{"formula": "Sc₆MnGa₅", "sg": "Immm", "xc": "PBEsol", "formation enthalpy [eV per atom]": -0.56}
{"formula": "YWN₃", "sg": "C2/m", "xc": "SevenNet-0 (machine-learned potential)", "remark": "doubtful: it relaxed to a cell whose proportions differ from the given one's by over 8%", "formation enthalpy [eV per atom]": -1.06}
{"formula": "SrCaAg₆", "sg": "Pmm2", "xc": "PET-OMat-S (machine-learned potential)", "formation enthalpy [eV per atom]": -0.22}
{"formula": "Ti₄Nb₂Mo", "sg": "P-1", "xc": "HSE06", "remark": "doubtful: it includes the strain energy of another functional's geometry", "formation enthalpy [eV per atom]": 0.02}
{"formula": "Au₅Zn₂Al₂", "sg": "C2/m", "xc": "rev-vdW-DF2", "remark": "doubtful: it includes the strain energy of another functional's geometry", "formation enthalpy [eV per atom]": -0.25}
{"formula": "WReSeS₃", "case": "freestanding sheet", "xc": "PET-OMat-S (machine-learned potential)", "formation enthalpy [eV per atom]": -0.55}
{"formula": "Re₄CrSi₃", "sg": "I4/mcm", "xc": "r²SCAN", "formation enthalpy [eV per atom]": -0.15}
{"formula": "Sn₄Hg₂Se₃Te₃", "sg": "Pm", "xc": "LDA", "remark": "doubtful: it includes the strain energy of another functional's geometry", "formation enthalpy [eV per atom]": -0.25}
{"formula": "SiSe2", "sg": "P21/c", "expt.": "SiSe2 (Ibam): formation enthalpy -180 kJ/mol (298 K, thermochemical tables)", "xc": "r²SCAN+D3(BJ)", "formation enthalpy [eV per atom]": -0.50}
{"formula": "Zn2Sn2AsSb3", "sg": "C2", "xc": "PET-OMat-S (machine-learned potential)", "formation enthalpy [eV per atom]": -0.08}
{"formula": "Hf₂Zr₄Pt₃AuNi₂Al₆", "sg": "Cm", "xc": "SevenNet-l3i5 (machine-learned potential)", "formation enthalpy [eV per atom]": -0.85}
{"formula": "Ta₄WC₅", "sg": "C2/m", "xc": "r²SCAN-L", "remark": "doubtful: it includes the strain energy of another functional's geometry", "formation enthalpy [eV per atom]": -0.50}
{"formula": "SrSeO₄", "sg": "Cmcm", "expt.": "SrSeO4 (P21/c): formation enthalpy -1143 kJ/mol (298 K)", "xc": "PBEsol", "formation enthalpy [eV per atom]": -1.76}
{"formula": "Co3Pd5Ni2", "sg": "P3m1", "xc": "r²SCAN", "formation enthalpy [eV per atom]": 0.07}
{"formula": "Pt2Ag3", "sg": "R-3m", "xc": "r²SCAN", "formation enthalpy [eV per atom]": -0.07}
{"formula": "rhombohedral Zn₂GeO₄", "xc": "SevenNet-l3i5 (machine-learned potential)", "formation enthalpy [eV per atom]": -1.58}
{"formula": "RbFeS₂", "sg": "C2/c", "xc": "PBEsol", "formation enthalpy [eV per atom]": -0.79}
{"formula": "SrMg₂InGe", "sg": "I4mm", "xc": "HSE06", "remark": "doubtful: it includes the strain energy of another functional's geometry", "formation enthalpy [eV per atom]": -0.42}
{"formula": "HfZr₂Ga₂", "sg": "P4/mbm", "xc": "PBEsol", "formation enthalpy [eV per atom]": -0.57}
{"formula": "YNiAs", "sg": "Cmcm", "xc": "r²SCAN", "formation enthalpy [eV per atom]": -1.19}
{"formula": "Ca₅S₄Se", "sg": "C2/m", "xc": "HSE06", "formation enthalpy [eV per atom]": -2.28}
{"formula": "Sr₂HfTiO₆", "sg": "I4/m", "xc": "WC", "remark": "doubtful: it includes the strain energy of another functional's geometry", "formation enthalpy [eV per atom]": -3.36}
{"formula": "Cd₃Zn₃TeS₃Se₂", "sg": "Cm", "xc": "r²SCAN", "formation enthalpy [eV per atom]": -0.78}
{"formula": "Ni₂AlSiGe₂", "sg": "P1", "xc": "HSE06", "formation enthalpy [eV per atom]": -0.36}
{"formula": "CdZnS₂", "sg": "P-4m2", "xc": "PET-OMat-S (machine-learned potential)", "formation enthalpy [eV per atom]": -0.72}
{"formula": "ZrRu₂Si₂", "sg": "I4/mmm", "xc": "MACE-MPA-0 (machine-learned potential)", "formation enthalpy [eV per atom]": -0.78}
{"formula": "SiGe₂", "sg": "C222₁", "xc": "GAM", "formation enthalpy [eV per atom]": 0.28}
{"formula": "Ni₇Ge", "sg": "P-6m2", "xc": "r²SCAN", "formation enthalpy [eV per atom]": -0.07}
{"formula": "TiPd", "sg": "P21/m", "xc": "MS-PBEl", "remark": "doubtful: it includes the strain energy of another functional's geometry", "formation enthalpy [eV per atom]": -0.62}
{"formula": "Pd7Au3", "sg": "C2/m", "xc": "HSE06", "remark": "doubtful: it includes the strain energy of another functional's geometry", "formation enthalpy [eV per atom]": -0.09}
{"formula": "LaIrGe2Si", "sg": "I4mm", "xc": "SevenNet-0 (machine-learned potential)", "formation enthalpy [eV per atom]": -0.77}
{"formula": "Ba3RuSb2O6", "sg": "P-3m1", "xc": "HSE06", "remark": "doubtful: it includes the strain energy of another functional's geometry", "formation enthalpy [eV per atom]": -1.75}